1. ZrSeS (P21/m, no. 11): r2SCAN+rVV10 magnetic moment per atom 0.00 μB/atom
2. WXeOF6 (P1, no. 1): r2SCAN+D4 volume 17.8 A^3/atom
3. Ti4N5 (C2/m, no. 12): DFT-PBE ρ 4.62 g/cc, decomposition energy (negative if stable) 33 meV/atom, E_coh 6.77 eV per atom, DOS at E_F 0.22 per eV per atom
4. Ni5Li3O8 (R-3m, no. 166): r2SCAN+U (remark: the magnetic order is undecided) maximum local moment m_max 1.68 Bohr magnetons, μ_0M_s 0.25 T, magnitude of the spin polarisation of the Fermi-level density of states 100 %, ferromagnetic stabilization energy relative to the lowest competing magnetic order -8 meV per magnetic atom
5. CrNaCl3 (Cc, no. 9): PBE+U ρ 2.50 g/cc
6. MgLaO (P4/nmm, no. 129): vdW-DF3-opt2 computed energy gap 0.00 eV
7. ZnCaCsCl5 (P-1, no. 2): DFT-HSE06 computed energy gap 6.21 eV
8. Np2CsO7 (Pc, no. 7): DFT-r2SCAN maximum local moment m_max 0.95 Bohr magnetons, μ_0M_s 0.00 T, ferromagnetic stabilization energy relative to the lowest competing magnetic order -10 meV per magnetic atom
9. NbNaTe2 (P63/mmc, no. 194): DFT-r2SCAN magnetic moment per atom 0.00 μB/atom
10. MnBr2 (Pnnm, no. 58): r2SCAN+rVV10 maximum local moment m_max 4.45 Bohr magnetons, μ_0M_s 0.00 T, ferromagnetic stabilization energy relative to the lowest competing magnetic order -52.3 meV per magnetic atom [measured: MnBr2 (CdI2 type, P-3m1): ordered moment 5 μB (for Mn)]
11. ScZrTi2N5 (Cm): DFT-HSE06 computed energy gap 2.28 eV
12. rhombohedral double perovskite OsCrSr2O6: r2SCAN+U maximum local moment m_max 2.28 Bohr magnetons, μ_0M_s 0.00 T, ferromagnetic stabilization energy relative to the lowest competing magnetic order -230 meV per magnetic atom [measured: ordered moment 2.03 μB (for Cr, give or take 0.3, at 2 K, by neutron diffraction, on a powder), saturation moment per atom 0.022 μB (polycrystal, 4.5 K, vibrating-sample magnetometry up to 35 T)]
13. BrF5 (I4, no. 79): DFT-r2SCAN E_form -0.98 eV per atom
14. TiMnNi2Ga2 (P63/mmc): DFT-PBE magnetic moment per atom 0.35 μB/atom
15. B1 ScS: r2SCAN+D4 volume 17.5 A^3/atom [measured: volume 17.23 Å³/atom (diffraction)]
16. L12 MnPd3 (Pm-3m): DFT-PBE magnetic moment per atom 1.17 μB/atom
17. TaCl (P63/m): DFT-HSE06 computed energy gap 0.00 eV
18. CuO (P42/mmc, no. 131): DFT-PBE rigidity modulus 25 GPa, Young's modulus (Y) 72 GPa [measured: CuO (C2/c): shear modulus 47 GPa (polycrystal, measured elastic data extrapolated to full density), Young's modulus 125 GPa (polycrystal, measured elastic data extrapolated to full density)]
19. RhCuRb2Cl6 (Fm-3m, no. 225): PBEsol, harmonic PBEsol frequency of the lowest zone-center optical mode (imaginary given as negative) 28 1/cm, highest zone-centre vibrational frequency in PBEsol neglecting LO–TO splitting 310 1/cm, lowest phonon frequency at cell-doubling q-points (PBEsol, negative if imaginary) 34 1/cm, GGA-PBEsol frequency of the leading phonon instability (negative, 0 if absent) 0 1/cm, upper edge of the PBEsol phonon spectrum 319 1/cm, average phonon frequency (PBEsol) 129 1/cm
20. MnCu3O4 (Pmma, no. 51): DFT-r2SCAN largest altermagnetic band splitting 0.10 eV, average altermagnetic spin splitting 0.017 eV, energy of the lowest non-altermagnetic order relative to the lowest altermagnetic order 0.2 meV per magnetic atom
21. Eu3IF5 (P-6m2, no. 187): r2SCAN+rVV10 E_form -3.73 eV per atom
22. Ni5SiO8 (P-31m, no. 162): r2SCAN+U ρ 5.08 g/cc, DOS at E_F 0.292 per eV per atom
23. WNa3O4Cl (P4/nmm, no. 129): DFT-PBE E_form -2.11 eV per atom
24. ThCu2 (P6/mmm): DFT-r2SCAN volume 19.2 A^3/atom [measured: volume 19.29 Å³/atom (diffraction)]